Measurements on Rh2Sn (Pnma) find a volume of 15.94 Å³/atom (diffraction). Rh2Sn (Pnma) was studied in r2SCAN, where its V/N equals 15.7 Å^3/atom.
Within PET-MAD-S 1.6 (machine-learned potential), VSc2AsO8 (I-4m2, #119) is found to have a V/N of 11.7 Å^3/atom.
Ca2LiNSe (C2/m, #12) was studied in PBEsol (remark: doubtful: it relaxed to a cell whose proportions differ from the given one's by over 8%), where its V/N equals 18.1 Å^3/atom.
Cu3Cd2Si (P6_3/mmc, #194) was studied in PBEsol, where its V/N equals 14.3 Å^3/atom.
Al5InSb5As (Pm, #6) was studied in LDA, where its V/N equals 28.2 Å^3/atom.
When Fe3Ge (P63/mmc) is measured, the volume is 12.21 Å³/atom (diffraction). Within PBEsol, L12 Fe3Ge is found to have a V/N of 11.6 Å^3/atom.
Within PET-OMAD-S (machine-learned potential), ZrHfN (P2/m, #10) is found to have a V/N of 15.5 Å^3/atom.
Within PET-MAD-S 1.6 (machine-learned potential), AgLi2AsS4 (I-42m, #121) is found to have a V/N of 20.8 Å^3/atom.